DFT results

We ran HSE06 on ordered Mg0.75Zn0.25Se0.75Te0.25 (space group Pmm2, No. 25) (in the unit cell of Cd3ZnSe3Te) and found that its theoretical band gap is 2.42 eV.
We ran PBEsol on RaTiF6 (space group R-3m) and found that its hole mass (harmonic mean over directions) is 3.353 m_e.
We ran PBEsol on AlTi2N (space group P63/mmc, No. 194) (under biaxial strain of +0.75% in the (11-20) plane) and found that its volume is 13.1 Å³/atom.
When FeCoCaGe2 (space group I-4m2, No. 119) (in the unit cell of CaIrFeGe2) is calculated with PBEsol (remark: doubtful), the magnetocrystalline anisotropy (positive for an easy axis) is -0.040 meV/atom.
We ran rev-vdW-DF2 on Sn2HfS6 (space group P-31m, No. 162) and found that its theoretical band gap is 0.44 eV.
When AlAuSc2 (space group P4/mmm, No. 123) (in the unit cell of Sc2AuIn) is calculated with r²SCAN, the theoretical band gap is 0.00 eV.
We ran HSE06 on potassium cyanide (space group Cc, No. 9) (pressurized to 1.5 GPa) and found that its theoretical band gap is 6.58 eV.
We ran WC on SrGaSiH (space group P3m1) (+2.4% biaxial strain in the (10-10) plane, other dimensions held) and found that its theoretical smallest direct gap is 0.891 eV.
When Ni3LuSi2 (space group P6/mmm, No. 191) (under biaxial strain of +0.5% in the (0001) plane) is calculated with r²SCAN, the strain normal to the (0001) plane is -0.292 %.
We ran r2SCAN+D3(BJ)+SOC on TiTe2 (space group Pa-3) and found that its theoretical band gap is 0.00 eV. Measurements on TiTe2 (P-3m1) find a band gap of 0 eV (metallic, no gap).
We ran HISS on Zn4Ag3CuLi (space group Imm2, No. 44) (under biaxial strain of +0.5% in the (010) plane) and found that its volume is 15.3 Å³/atom.
When HgCdSSe (space group P3m1) is calculated with PET-OMat-S (machine-learned potential), the volume is 28.4 Å³/atom.
When CdUSr2O6 (space group Fm-3m, No. 225) is calculated with r²SCAN, the formation energy is -2.84 eV/atom.
We ran optB88-vdW on AlCdCuO3 (space group Cm, No. 8) (remark: doubtful: it includes the strain energy of another functional's geometry) and found that its formation energy is -1.91 eV/atom.
We ran Stillinger-Weber (force field) on CdHgZn2S4 (space group I-42m) and found that its lowest optical phonon at the zone centre (negative if imaginary) is 98.73 cm⁻¹.
When Ni2WTiSi2 (space group P21/m, No. 11) is calculated with r²SCAN, the volume is 12.7 Å³/atom.